DFT results

- hexagonal zirconium niobium germanide Zr3Nb2Ge3 [P63/mcm, #193]: r2SCAN+D3(BJ) DOS within ~0.4 eV of E_F 0.548 states/eV per atom
- monoclinic Ga3In9SbSe11 [Cm, #8], near pair: HSE12 computed largest energy gap near the Fermi level 1.272 eV, computed E_gap (HOMO-LUMO) 1.272 eV
- trigonal CN2NbTa2 [P3m1, #156], W-for-Nb substitution, 1 in every 4 substituted: r2SCAN+SOC DOS within ~0.4 eV of E_F 0.362 states/eV per atom
- monoclinic thallium indium selenide TlInSe [C2/m, #12]: PET-OMat-S (machine-learned potential) formation energy from the elements -0.37 eV atom⁻¹
- Heusler FeCo2Ge [Fm-3m], Pb substituting for Co, 1 in 16: GGA-PBEsol DOS within ~0.4 eV of E_F 1.040 states/eV per atom, spin polarization near the Fermi level -62.54 %, net spin magnetisation per cell 41.27 Bohr magnetons, largest local magnetic moment (spin contribution) 2.799 Bohr magnetons
- corundum-type In2S3: PBEsol+D3(BJ) cell volume per atom 21.9 Å3/atom [measured: volume 21.83 Å³/atom (diffraction)]
- cubic Ti2MoAu intermetallic [Fm-3m, #225], neutral vacancy on the Au sublattice, 32-site supercell: HSE06 hybrid DFT DOS within ~0.4 eV of E_F 0.558 states/eV per atom
- rhombohedral CHf3N2Zr [R3m, #160], (11-20) facet, 4.8 Å thick film: GGA-PBEsol work function 3.41 eV
- rhombohedral Sc4AgZn2In intermetallic [R-3m, #166], Al-for-Zn substitution, 1 in every 8 substituted: DFT-LDA (remark: doubtful: it includes the strain energy of another functional's geometry) energy of substitution -0.20 eV
- orthorhombic rubidium potassium copper arsenide RbKCuAs [Ama2, #40]: PET-OMat-S (machine-learned potential) cell volume per atom 30.4 Å3/atom
- orthorhombic ordered Pd3Te0.5S0.5 [Amm2, #38]: r2SCAN meta-GGA (remark: doubtful: it relaxed to a cell whose proportions differ from the given one's by over 8%) DOS within ~0.4 eV of E_F 0.504 states/eV per atom
- orthorhombic Fe3Ni intermetallic [Immm, #71], (010) facet, 9.8 Å thick film: GGA-PBEsol E_surf 2.55 J/m^2
- rhombohedral zirconium tantalum sulfide Zr3TaS8 [R-3m, #166], 2D sheet, 3L: GGA-PBEsol DOS within ~0.2 eV of E_F 0.341 states/eV per atom
- monoclinic NiAuZn3 intermetallic [P21/m, #11], (010) facet, 7.3 Å thick film: GGA-PBEsol E_surf 1.48 J/m^2
- tetragonal strontium nickel antimonide SrNi2Sb2 [P4/nmm, #129], (100) facet, 4.5 Å thick film: DFT-LDA computed E_g 0.00 eV
- trigonal manganese tin fluoride Mn2SnF6 [P-31m, #162], (11-20) facet, 5.5 Å thick film: HSE06 hybrid DFT largest local magnetic moment (spin contribution) 4.329 Bohr magnetons
- hexagonal Mg3Y3Au2Al intermetallic [P-62m, #189], neutral Mg interstitial, 27-atom host supercell, chemical potentials taken from the elemental phases: vdW-DF3-opt2 (remark: doubtful: it includes the strain energy of another functional's geometry) defect formation enthalpy ΔH_f 2.15 eV
- MgCdS2 [Pna21], (100) surface, 3.5 Å film: DFT-LDA ionization energy 6.35 eV
- FeIr3 [Pm-3m], Cd substituting for Fe, 1 in 8: HSE06 hybrid DFT (remark: doubtful: it includes the strain energy of another functional's geometry) energy of substitution 1.33 eV
- trigonal HgSe3TeZn3 [P3m1, #156], neutral vacancy on the Se sublattice (site 3 of 3), 32-atom host supercell, chemical potentials taken from the elemental phases: MACE-MPA-0 (machine-learned potential) defect formation enthalpy ΔH_f 3.76 eV
- tetragonal MgMnAu2 intermetallic [P4/mmm, #123], (110) facet, 4.5 Å thick film: mBEEF work function 4.14 eV
- 1T-TiS2 [P-3m1], Co substituting for Ti, 1 in 9: rVV10 DOS within ~0.4 eV of E_F 0.314 states/eV per atom
- monoclinic hafnium zirconium vanadium selenide HfZrV2Se8 [C2/m, #12], 2D sheet, 2L: r2SCAN+D3(BJ) average nearest-neighbor distance 2.562 angstrom, vertical distance between the top and bottom atoms 9.370 angstrom, average interlayer distance d 6.148 angstrom
- tetragonal GaSnBi intermetallic [I4mm, #107]: PET-OMat-S (machine-learned potential) (remark: without LO-TO splitting) highest optical phonon frequency at Γ 110 cm-1
- Mg3Zn2In intermetallic, (110)-cut slab, about 9 Å thick, orientation given in the ordered crystal's axes, with silver in place of the outermost magnesium: HSE06 hybrid DFT (remark: doubtful) DOS within ~0.2 eV of E_F 0.360 states/eV per atom
- tetragonal yttrium copper germanide YCu6Ge2 [P4/mmm, #123], Pb-for-Ge substitution, 1 in every 8 substituted: r2SCAN meta-GGA lattice parameter a 4.055 angstrom, c-axis lattice parameter 8.098 angstrom, average nearest-neighbor distance at the 5-coordinate dopant site 2.592 angstrom, relative change in volume per atom 2.530 %
- potassium lithium antimonide KLi2Sb, (010)-cut slab, film thickness ~14 Å, plane indexed on the ordered lattice: DFT-LDA ionization energy 3.21 eV
- KPO2F2 [Pnma], neutral O interstitial, 24-atom cell, from the pure elements: DFT-LDA (remark: doubtful: it includes the strain energy of another functional's geometry) defect formation enthalpy ΔH_f 1.34 eV
- cubic titanium nickel germanide Ti4Ni7Ge6 [Im-3m, #229], Zn-for-Ni substitution (6-fold site), 1 in every 14 substituted: DFT-LDA (remark: doubtful: it includes the strain energy of another functional's geometry) energy of substitution 1.88 eV
- cubic titanium ruthenium iron germanide TiRuFeGe [F-43m, #216], (110) facet, 4.2 Å thick film: r2SCAN+rVV10 (remark: doubtful) magnetization M 0.38 Bohr magnetons per atom
- In2BAs3 [P3m1], neutral As vacancy (site 1 of 6), 48-atom cell, from the pure elements: r2SCAN+D3(BJ)-ATM defect formation enthalpy ΔH_f 2.10 eV
- PdPtSn4 [P4/mmm]: DFT-LDA DOS within ~0.4 eV of E_F 0.419 states/eV per atom